Computed values

tetragonal zirconium oxide ZrO2 (space group P42/nmc), +1% uniaxial strain along [110]
functional: DFT (PBEsol)
E_strain: 1.354 meV atom⁻¹
uniaxial stress (tension positive): 4.206 GPa

beta-NaFeO2-type LiInSe2
functional: DFT (PBE)
lattice parameter a: 7.331 Å
cell length b: 8.552 Å
unit-cell parameter c: 6.926 Å
density ρ: 4.278 g/cm^3
mean NN distance: 2.583 Å
closest interatomic contact involving indium: 2.619 Å
measured: a = 7.195 Å (powder X-ray diffraction, on the paper's own axes), density 4.47 g/cm³ (orthorhombic)

cubic perovskite BaVO3
functional: PBE+U
total magnetic moment per atom: 0.20 μ_B/atom

rhombohedral barium tin oxide BaSn3O6 (space group R3m)
functional: MACE-MPA-0 (machine-learned potential)
remark: without LO-TO splitting
highest optical phonon frequency at Γ: 584 cm^-1

tetragonal ordered Cd0.5Zn0.5S (space group P-4m2), on the lattice of CdZnSe2
functional: DFT (LDA)
remark: without LO-TO splitting
highest optical phonon frequency at Γ: 260 cm^-1

AuGaO2 (space group P3m1)
functional: DFT (PBE)
E_form: -0.68 eV atom⁻¹

YNbO4 (space group P-4m2)
functional: DFT (PBE)
E_form: -2.96 eV atom⁻¹

cubic vanadium manganese boride V8Mn15B6 (space group Fm-3m)
functional: DFT (PBE)
E_form: -0.24 eV atom⁻¹

monoclinic W-Mo compound WMo2 (space group C2/m)
functional: DFT (PBEsol)
min. W–1NN distance: 2.714 Å
longest W bond length in the first coordination shell: 2.722 Å

orthorhombic ordered Al0.25Ga0.75N (space group Pmm2)
functional: DFT (LDA)
volume: 12.7 Å³/atom

trigonal C7Si (space group P3m1)
functional: DFT (PBE)
volume: 6.9 Å³/atom

Sc5In2N7 (space group I4/mmm)
functional: DFT (PBEsol)
volume: 11.6 Å³/atom